Computed values

With DFT (PBEsol), we obtain for Hf6FeGa2 (space group P-62m, #189) a bulk modulus of 128 GPa.

Calculations on Y3GaO6 (space group Cmc21, #36) with DD-r2SCANH with spin-orbit coupling yield a calculated band gap of 6.62 eV. Experimentally, it has a band gap of 5.49 eV (powder, UV-visible absorption).

Calculations on KVMoO6 (space group Pnma) with hybrid DFT (HSE06) yield a calculated E_g^dir of 4.55 eV, a density of 3.57 g/cm3 and an E_compound − E_competing phases of 21 meV/atom.

Calculations on Eu7Er8VTe16 (space group R-3m, #166) with r2SCAN+rVV10 yield a density of 7.79 g/cm3, an E_compound − E_competing phases of 72 meV/atom and a D(E_F) of 0.54 per eV per atom.